Computed values

## Hg3Ag (space group Cmmm)
GGA-PBEsol results
density of states N(E) averaged over approximately EF ± 0.2 eV: 0.276 states/eV per atom
mean magnitude of the group velocity on the Fermi surface: 11.14 10⁵ m/s
Voigt–Reuss–Hill shear modulus: 8.42 GPa
Young's modulus (Voigt–Reuss–Hill average): 24.20 GPa
Poisson's ratio (Hill): 0.437
speed of sound (longitudinal, polycrystalline): 2.316 km/s

## zinc-blende cadmium(II) telluride, +2% (111) biaxial strain
r²SCAN results
unit-cell edge length a: 6.612 angstrom
ρ_calc: 5.520 g/cm^3
average distance from each atom to its closest neighbor: 2.846 angstrom
shortest Te nearest-neighbour distance: 2.846 angstrom
maximum distance from Te to its first-shell neighbors: 2.869 angstrom
strain perpendicular to the (111) plane: -1.598 %
lab value: unstrained CdTe (F-43m): a = 6.477 Å; unstrained CdTe (cubic, F-43m): density = 5.86 g/cm³

## tetragonal SbAsO4 (space group I41/a)
WC results
electron band mass: 0.58 m_e

## monoclinic Au2CdGeS3Te (space group Cm)
HSE results
calculated band-gap energy: 0.64 eV

## YGaV2O8 (space group I-4)
TASK results
remark: doubtful
electron band mass: 3.66 m_e

## orthorhombic Ti2Pd2LiAg (space group Amm2)
r²SCAN results
calculated band-gap energy: 0.00 eV

## hexagonal Sr3BSbO3 (space group P63/mmc)
GGA-PBEsol results
E_form: -2.40 eV per atom

## rhombohedral Sc2PbS4 (space group R-3m)
HSE06+D3(BJ) results
E_form: -0.90 eV per atom